DFT results

Measurements on LiCaAlF6 (P-31c) find a = 5.02, c = 9.67 Å (colquiriite). At the r²SCAN+rVV10 level, LiCaAlF6 (P-31c) shows a lattice constant a of 4.965 Å and a lattice constant c of 9.611 Å.

As measured, RbFeMo2O8 (P-3m1) has a = 5.69, c = 7.48 Å. According to vdW-DF2, RbFeMo2O8 (P-3m1, trigonal) has a lattice constant a of 5.817 Å and a lattice constant c of 7.586 Å.